Li3GaN2 (No. 206), (110)-plane biaxial strain: -1% | r²SCAN+D3(BJ) | me*: 0.35 m₀
C6H13ClN2 (No. 36) | rVV10 (remark: without LO-TO splitting) | maximum zone-center phonon frequency (no LO-TO splitting): 3070 cm-1
ordered TaPdAl0.5In0.5 (No. 115) | HSE06 | bulk modulus K: 163 GPa
C8H9N3O2S2 (No. 2) | r²SCAN+D3(BJ) | cell parameter a: 7.230 Å | unit cell dimension b: 8.093 Å | lattice parameter c: 8.383 Å | volumetric mass density: 1.686 g/cm^3 | average nearest-neighbor distance: 1.221 Å [observed: a = 7.377, b = 8.17, c = 8.548 Å (single crystal, 293 K, single-crystal X-ray diffraction, on the paper's own axes)]
W4Mn3 (No. 166), keeping the W4Mo3 lattice | HSE06 | density of states within about 0.2 eV of the Fermi energy: 0.436 states/eV per atom | spin polarization near the Fermi level: -11.12 % | largest local spin magnetic moment μ_spin: 4.126 μB
LaIr2Al2 (I4/mmm) | SevenNet-l3i5 (machine-learned potential) | C44: 43.16 GPa | Voigt-Reuss-Hill Poisson ratio ν_VRH: 0.362 | isotropic aggregate VP: 4.064 km s⁻¹ | aggregate shear-wave velocity VS: 1.890 km s⁻¹ | Debye temperature ΘD from the average sound velocity: 236.6 K
Nb5Se4 (I4/m), -0.75% uniaxial strain along [100] | r2SCAN | volume: 19 Å³/atom
FeCo8 (I4/mmm), +2% uniaxial strain along [110], other dimensions held | PBEsol | average nearest-neighbor distance: 2.440 Å | min. Co–1NN distance: 2.423 Å | maximum first-shell Co–neighbour separation r_max: 2.522 Å
Cu3CS4 (No. 121), uniaxially strained by +1% along [001], zero transverse strain | r²SCAN-L (remark: doubtful: the average over energy may be far from the value at the Fermi level itself, and can even change the other way) | density of states within about 0.2 eV of the Fermi energy: 0.655 states/eV per atom
VMnPd6 (No. 123), pressure: 10 GPa | SevenNet-l3i5 (machine-learned potential) | volume: 14 Å³/atom
W4RuRhAl6 (P-3m1) | r2SCAN | density of states within about 0.4 eV of the Fermi energy: 0.434 states/eV per atom
MgCoIrSn (No. 216) | optB88-vdW | density of states within about 0.2 eV of the Fermi energy: 0.497 states/eV per atom | average electron speed at the Fermi level: 4.003 10⁵ m/s | spin polarization near the Fermi level: 42.73 % | largest local spin magnetic moment μ_spin: 0.441 μB
C10Br8N2 (P21/c) | r²SCAN+rVV10+SOC | hole effective mass mh* harmonically averaged over directions: 3.117 m₀
Mg2Lu2O5 (No. 194) | HSE06 | computed lowest direct bandgap: 4.348 eV | hole effective mass mh* harmonically averaged over directions: 1.586 m₀ | optical transition energy (median): 11.07 eV
La4Sn3 (No. 148) | SCAN+rVV10 | computed bandgap energy: 0.0 eV
MnZnF4 (No. 18) | HSE06 | net magnetization: 0.8 μ_B/atom